Calculated properties

Cd4SSe3 (No. 6), (001) biaxial strain, ε = +0.8%
functional: HLE17
calculated smallest direct gap: 1.583 eV

Ta2MoVC4 (No. 25)
functional: SevenNet-l3i5 (machine-learned potential)
bulk modulus: 232 GPa

CrB2 (chromium diboride) (No. 194)
functional: rSCAN
remark: doubtful: it includes the strain energy of another functional's geometry
energy of formation: -0.33 eV/atom
observed: CrB2 (C32, hexagonal, P6/mmm): formation enthalpy -31 kcal/mol, or -0.448 eV/atom

GdGaO3 (gadolinium orthogallate) (No. 12)
functional: SevenNet-0 (machine-learned potential)
volume: 13.0 Å³/atom

GaAl4P5 (I-4m2)
functional: HLE16
mean electron mass: 0.37 m_e

La2Ir3Ge (No. 166)
functional: rSCAN
density of states within about 0.2 eV of the Fermi level: 0.566 states/eV per atom

AgAuCl4 (silver tetrachloroaurate) (No. 15), (001) biaxial strain, ε = -2%
functional: r2SCAN+D3(BJ)
lowest optical phonon at the zone centre (negative if imaginary): 27.22 cm⁻¹

Ag3AsO4 (silver arsenate) (No. 218), (001) biaxial strain, ε = +2%
functional: PET-OMAD-S (machine-learned potential)
volume: 14.4 Å³/atom
observed: unstrained Ag3AsO4 (P-43n): volume 14.31 Å³/atom (diffraction)